DFT results

| formula | space group | system | lab value | method | remark | top zone-centre optical mode [cm⁻¹] |
|---|---|---|---|---|---|---|
| TiSiN2O | Cc, #9 | +1% [001] uniaxial strain, lateral dimensions fixed | - | GGA-PBEsol | without LO-TO splitting | 942 |
| KCuO2 | Cmcm, #63 | - | - | GGA-PBEsol | without LO-TO splitting | 665 |
| LiHS | Pmc2_1, #26 | - | - | GGA-PBEsol | without LO-TO splitting | 2570 |
| L12 MgAg3 | - | +1% isotropic strain within the (001) plane | - | EAM (force field) | without LO-TO splitting | 277 |
| WO3 | Pm-3m, #221 | -0.8% isotropic strain within the (110) plane | - | PBE+rVV10L | without LO-TO splitting | 601 |
| ZrPI | - | two-dimensional (2D) nanosheet, ε_biax = +3% in plane | - | PET-MAD-S 1.6 (machine-learned potential) | without LO-TO splitting | 287 |
| Pd3Au3Sb2 | R-3m, #166 | - | - | MACE-MPA-0 (machine-learned potential) | without LO-TO splitting | 157 |
| ZrSe2 | P-3m1, #164 | uniaxially strained by -1% along [1-100] | - | LDA | without LO-TO splitting | 253 |
| Sr2ZrSnO6 | C2/m, #12 | - | - | rigid-ion Morse (force field) | without LO-TO splitting | 899 |
| rock salt NbC | Fm-3m, #225 | - | zone-centre TO phonon = 17 THz (zone-centre optical mode, TO and LO not distinguished) | LDA | without LO-TO splitting | 548 |
| 1T-HfSe2 | P-3m1, #164 | -4.5% (0001) biaxial strain, out-of-plane dimension fixed | - | MACE-MPA-0+D3(BJ) (machine-learned potential) | without LO-TO splitting | 233 |
| ordered Ta0.5Nb0.5N | P4/mmm, #123 | - | - | GGA-PBE | without LO-TO splitting | 455 |
| Na2O | Pn-3m | - | - | LDA | without LO-TO splitting | 466 |
| YAlN2 | R-3m, #166 | - | - | GGA-PBEsol | without LO-TO splitting | 622 |
| NaScF4 | R-3m, #166 | - | - | GGA-PBEsol | without LO-TO splitting | 479 |
| ordered Mg0.5Hg0.5Te | P3m1, #156 | - | - | WC | without LO-TO splitting | 252 |
| rock salt PbSe | - | - | zone-centre TO phonon = 44 cm⁻¹ (NaCl type, 77 K) | GGA-PBE | without LO-TO splitting | 32 |
| Ag2S | Pn-3m, #224 | - | - | GGA-PBEsol | without LO-TO splitting | 380 |
| rutile SnO2 | P42/mnm | +2.25% shear strain between [100] and [001] | unstrained SnO2 (rutile, P42/mnm): highest zone-centre phonon = 782 cm⁻¹ (single crystal, B2g, Raman active) | PBE+SOC | without LO-TO splitting | 707 |
| KLiTa2O6 | Pmm2 | - | - | MACE-MPA-0 (machine-learned potential) | without LO-TO splitting | 836 |
| nisbite (NiSb2) | - | -0.8% isotropic strain within the (010) plane | - | PET-MAD-S 1.6 (machine-learned potential) | without LO-TO splitting | 240 |
| B2 NiAl | Pm-3m, #221 | - | - | MACE-MPA-0 (machine-learned potential) | without LO-TO splitting | 275 |
| wurtzite AlAs | - | +3% (0001) biaxial strain, out-of-plane dimension fixed | unstrained AlAs (zinc blende, F-43m): highest zone-centre phonon = 363 cm⁻¹ (Raman) | GGA-PBEsol | without LO-TO splitting | 338 |
| Al3PAs2 | Imm2, #44 | - | - | r2SCAN+rVV10 | without LO-TO splitting | 425 |